Calculated properties

| Compound | Space group | Case | experiment | Method | Remark | Result |
|---|---|---|---|---|---|---|
| ordered WS1.5Se0.5 | P3m1 | neutral V_S center (site 2 of 3), 24-atom cell, μi = μi(pure element) | - | MACE-MPA-0 (machine-learned potential) | doubtful: it includes the strain energy of another functional's geometry | formation energy E_f 2.9 eV |
| In2CTe | R3m | (11-20) surface, 7.9 Å slab | - | PBEsol | - | E_surf 0.5 J/m^2 |
| LiBeIrCu | F-43m | - | - | PBE | doubtful: it includes the strain energy of another functional's geometry | ΔHf -0.2 eV per atom |
| PdCrSb2 | P-3m1 | - | - | SevenNet-0 (machine-learned potential) | - | lowest zone-center optical phonon frequency (negative if imaginary) 101.5 cm⁻¹ |
| CrSBr | Pmmn | sheet, 1 layer | CrSBr (Pmmn): optical gap 1.32 eV (film, 15 layers, 4 K, micro-photoluminescence) | LDA | - | calculated VBM–CBM gap 0.4 eV |
| Y2TaNbO8 | C2 | - | - | r²SCAN0 | - | calculated largest gap near EF 6.306 eV; calculated gap between the highest occupied and lowest unoccupied levels 6.306 eV |
| GaAl3As3Bi | R3m | (11-20) surface, 10.3 Å film | - | r2SCAN | - | E_surf 0.6 J/m^2 |
| InS | P63/mmc | sheet, 3 layers | - | PBE+D3(BJ) | - | hole eff. mass (directional harmonic avg.) 3.528 m_0 |